[r²SCAN] Ca4La2Co9Ni4Sb (I4/mcm): enthalpy of formation = -0.19 eV/atom
[r²SCAN] orthorhombic Cs2MgSi4 (I222): enthalpy of formation = 0.03 eV/atom
[r²SCAN+rVV10] monoclinic NaTlS (P21/m): enthalpy of formation = -0.83 eV/atom
[r²SCAN] hexagonal Mn4Ni3Cu3Be2 (P-6m2): enthalpy of formation = -0.18 eV/atom
[r²SCAN+rVV10] TiSnS3 (P-31m): enthalpy of formation = -0.96 eV/atom
[r²SCAN+rVV10] LiAg5I6 (P3m1): enthalpy of formation = -0.44 eV/atom
[PBE] A15 Nb3Al: enthalpy of formation = -0.18 eV/atom; vs expt.: formation enthalpy -77 kJ/mol (powder, 298 K, Knudsen effusion vapour pressure)
[PBE] NaCoAlH5 (P4/nmm): enthalpy of formation = -0.15 eV/atom
[PBE] orthorhombic PbSO4 (Cmcm): enthalpy of formation = -1.41 eV/atom; vs expt.: PbSO4 (anglesite, Pnma): formation enthalpy -919.94 kJ/mol (298 K)
[PBE] perovskite BaHfS3: enthalpy of formation = -1.86 eV/atom
[PBE] cubic Mg2Ni6B (Fm-3m): enthalpy of formation = -0.27 eV/atom
[r²SCAN] VOs8 (I4/mmm): enthalpy of formation = 0.07 eV/atom
[r²SCAN+rVV10] K3LuBr6 (R3): enthalpy of formation = -2.02 eV/atom
[r²SCAN+rVV10] MoSI (C2/m): enthalpy of formation = -0.51 eV/atom
[r²SCAN+rVV10] rhombohedral UO2F2 (R-3m): enthalpy of formation = -3.47 eV/atom; vs expt.: formation enthalpy -1653.5 kJ/mol (single crystal, 298.15 K, solution calorimetry)
[r²SCAN+U] monoclinic Mn2TiO6 (C2/m): enthalpy of formation = -2.31 eV/atom
[r²SCAN] monoclinic CuSi4P3 (Pc): enthalpy of formation = -0.20 eV/atom
[r²SCAN] tetragonal SrCu2Sb2 (P4/nmm): enthalpy of formation = -0.50 eV/atom
[HSEsol] Bi2Cl (Pnma): enthalpy of formation = -0.40 eV/atom
[r²SCAN] orthorhombic Zr3Rh (Cmcm): enthalpy of formation = -0.45 eV/atom
[r²SCAN] orthorhombic LaAgAu (Cmcm): enthalpy of formation = -0.62 eV/atom
[r²SCAN+rVV10] Cu2SiTe3 (Cc): enthalpy of formation = -0.09 eV/atom
[r²SCAN] orthorhombic TiNbF8 (Cmmm): enthalpy of formation = -3.42 eV/atom
[r²SCAN] monoclinic LaB2N3 (P21): enthalpy of formation = -1.43 eV/atom